{"compound": "monoclinic HfSn2TiS8", "space_group": "#12", "system": "+1.2% (001) biaxial strain", "method": "PET-MAD-S 1.6 (machine-learned potential)", "volume [Å³/atom]": 23}
{"compound": "NbVSSe3", "space_group": "P3m1", "method": "TM", "density of states within about 0.2 eV of the Fermi level [states/eV per atom]": 0.565, "spin polarisation near the Fermi level [%]": 5.56, "largest spin moment on one atom [μB]": 0.929}
{"compound": "ReHfSe4", "space_group": "Cmmm", "method": "PBEsol", "density of states within about 0.2 eV of the Fermi level [states/eV per atom]": 0.702, "spin polarisation near the Fermi level [%]": -9.17, "largest spin moment on one atom [μB]": 0.727}
{"compound": "SrAuAl", "space_group": "Pnma", "method": "PBEsol", "density of states within about 0.4 eV of the Fermi level [states/eV per atom]": 0.486}
{"compound": "CsFeI3", "space_group": "P63/mmc", "system": "spins alternating (0001) planes", "method": "HSE06", "calculated band gap [eV]": 3.3}
{"compound": "L12 PdCu3", "space_group": "#221", "system": "+2% uniaxial strain parallel to [001]", "method": "PET-OMAD-S (machine-learned potential)", "volume [Å³/atom]": 12, "measured": "unstrained PdCu3 (Pm-3m): volume 12.56 Å³/atom (diffraction)"}
{"compound": "trigonal Mg2Hg2SSe3", "space_group": "#156", "method": "HSE06", "volume [Å³/atom]": 27}
{"compound": "cubic C4H12Br4FeAs", "space_group": "#216", "system": "at 2 GPa", "method": "rVV10", "magnetic moment [μB/atom]": 0.2}
{"compound": "Ge5Si8C", "space_group": "R3m", "system": "-2% biaxial strain in the (0001) plane", "method": "r2SCAN", "volume [Å³/atom]": 19}
{"compound": "LaNa3Te3", "space_group": "R-3", "method": "r2SCAN", "calculated smallest direct gap [eV]": 2.788}
{"compound": "triclinic C14H16Cl2N2O6", "space_group": "#2", "system": "at 0.5 GPa", "method": "GW (G0W0 from r²SCAN)", "calculated smallest direct gap [eV]": 4.094}
{"compound": "monoclinic C6H3Cl2NO2", "space_group": "#11", "system": "at 6 GPa", "method": "rVV10", "volume [Å³/atom]": 10, "measured": "C6H3Cl2NO2 (P21/m) at ambient pressure: volume 13.26 Å³/atom (293 K, diffraction)"}
{"compound": "brookite titanium dioxide", "method": "LDA", "calculated smallest direct gap [eV]": 2.215, "measured": "band gap 3.0 eV (brookite)"}
{"compound": "FeRu3", "space_group": "Pmm2", "method": "revTPSS", "density of states within about 0.2 eV of the Fermi level [states/eV per atom]": 0.943, "mean Fermi velocity [10⁵ m/s]": 4.199}
{"compound": "cubic rubidium manganese trichloride", "space_group": "#221", "method": "MACE-MPA-0 (machine-learned potential)", "shear modulus (Hill average) [GPa]": 19.01, "Young's modulus (Hill average) [GPa]": 49.24, "Poisson's ratio (Hill average)": 0.295, "longitudinal speed of sound in a polycrystal [km/s]": 4.582, "transverse speed of sound in a polycrystal [km/s]": 2.471, "elastic Debye temperature [K]": 276.1}
{"compound": "Pd4CuNiIn6", "space_group": "I4/mmm", "method": "SevenNet-0 (machine-learned potential)", "bulk modulus [GPa]": 114}
{"compound": "orthorhombic InGaAl2N3P", "space_group": "#44", "method": "vdW-DF", "remark": "doubtful: it includes the strain energy of another functional's geometry", "energy relative to the Cm order [meV/atom]": 5.436}
{"compound": "Cd3MnTe4", "space_group": "R3m", "system": "spins alternating (10-10) planes", "method": "r2SCAN", "volume [Å³/atom]": 34}
{"compound": "monoclinic Rb6H4ClF", "space_group": "#12", "method": "DSH", "calculated band gap [eV]": 6.2}
{"compound": "tetragonal Cu8Al", "space_group": "#139", "method": "rMS-RPBEl", "formation energy [eV/atom]": -0.1}
{"compound": "rhombohedral CH6F6N3As", "space_group": "#166", "system": "at 4.5 GPa", "method": "r²SCAN+D3(BJ)", "remark": "doubtful: two programs disagree under rVV10", "mean distance to the nearest neighbour [Å]": 1.323, "shortest distance from F to its first shell of neighbours [Å]": 1.731, "longest distance from F to its first shell of neighbours [Å]": 1.735}
{"compound": "18R-ZnS", "space_group": "R3m", "method": "r2SCAN", "median energy of the optical transitions [eV]": 6.833}
{"compound": "orthorhombic nitrogen", "space_group": "#71", "system": "at 1.5 GPa", "method": "HSE06+D3", "density [g/cm³]": 1.334, "mean distance to the nearest neighbour [Å]": 1.101, "shortest distance from N to its first shell of neighbours [Å]": 1.101, "longest distance from N to its first shell of neighbours [Å]": 1.101, "measured": "N2 (solid, Pa-3) at ambient pressure: density 1.026 g/cm³ (solid at low temperature)"}
{"compound": "tI16-B2CO", "method": "r2SCAN", "volume [Å³/atom]": 6}